DFT results

DFT (r2SCAN) gives the (010) Sn$_8$AuPt surface [#21] (thickness t = 5.9 Å) a work function φ of 4.06 eV.
r²SCAN+D3(BJ) predicts that a sheet of Bi2Sb2Se3Te3 [Cm] (2 layers) has a computed band gap of 0.47 eV.
GFN1-xTB (tight binding) predicts that In$_5$P$_3$As$_2$ [#8] has a compression modulus of 61 GPa.
In the lab, the (110) surface of GaP (F-43m) shows an ionisation energy of 6.01 eV ((110) face). DFT-PBE predicts that the (110) zinc blende GaP surface (thickness t = 9.7 Å) has an ionisation energy of 5.33 eV.
DFT-PBE predicts that PbSnSi$_3$CGe$_4$ [#8] has a smallest interatomic separation of 1.913 Å.
Experiment gives bulk LiGaO2 (Pna21) a band gap of 5.2 eV. HSE06@PBE gives the (11-20) surface of alpha-LiGaO2 [R-3m] (8.7 Å film) a computed band gap of 4.29 eV.
When SiO2 (phase not stated) is measured, the mean surface energy is 0.2577 J/m² (powder, filler surface in air, sum of dispersion and polar components, gravimetric wetting measurement). non-SCC DFTB (tight binding) gives the (100) SiO$_2$ surface [#141] (thickness t = 7.0 Å) a γ$_{surf}$ of 0.81 J/m2.
DFT (LDA) gives a substitutional Ti impurity at the Nb site in Co$_3$Nb [#194] (1/6 substitution) (remark: doubtful: the average over energy may be far from the value at the Fermi level itself, and can even change the other way) an electronic density of states near the Fermi level (within about 0.4 eV) of 1.285 states/eV per atom.